orthorhombic Y2Re4SiGeC2 (space group Amm2), -2.4% biaxial strain in the (001) plane; DFT (PBEsol); strain energy per atom 19.64 meV/atom; direction-averaged in-plane stress σ_ip (positive for tension) -8.112 GPa
tetragonal In2AlP2Sb (space group I-4m2), +1.5% biaxial strain in the (001) plane, other dimensions held; DFT (PBE) (remark: doubtful: the gap is so narrow that the bands may be crossed or inverted); theoretical min. direct gap 0.141 eV
NbMo3Se8 (space group P-6m2); DFT-LDA; DOS near E_F (about ±0.4 eV) 0.220 states/eV per atom
tetragonal Sn4ZnS5 (space group I4/mmm); MACE-MPA-0 (machine-learned potential); C11 59.68 GPa; C12 30.67 GPa; C13 10.76 GPa; C33 42.81 GPa; C44 -11.95 GPa
orthorhombic TaW (space group Cmmm), -1.2% biaxial strain in the (001) plane; WC; DOS near E_F (about ±0.2 eV) 0.689 states/eV per atom; mean carrier speed at the Fermi energy 6.835 10⁵ m/s
tetrataenite (NiFe), +3% biaxial strain in the (100) plane; DFT (PBEsol); DOS near E_F (about ±0.2 eV) 0.667 states/eV per atom; mean carrier speed at the Fermi energy 4.460 10⁵ m/s; spin polarization near E_F -40.33 %; maximum site-projected spin moment 2.601 μ_B; strain energy per atom 26.27 meV/atom; direction-averaged in-plane stress σ_ip (positive for tension) 12.52 GPa [measured: unstrained NiFe (alloy, Fm-3m): ordered moment = 2.6 μB (for Fe, neutron diffuse scattering)]
In3GaP4 (space group R3m), +3% uniaxial strain along [0001], other dimensions held; DFT-LDA; theoretical band gap 0.29 eV [measured: In0.75Ga0.25P (P63mc): band gap = 1.6 eV (nanostructure, 10 K, photoluminescence assigned to band-to-band emission)]
monoclinic SnSiO4 (space group Cc); DFT (PBE) (remark: doubtful); directionally averaged hole effective mass (harmonic mean) 5.601 m0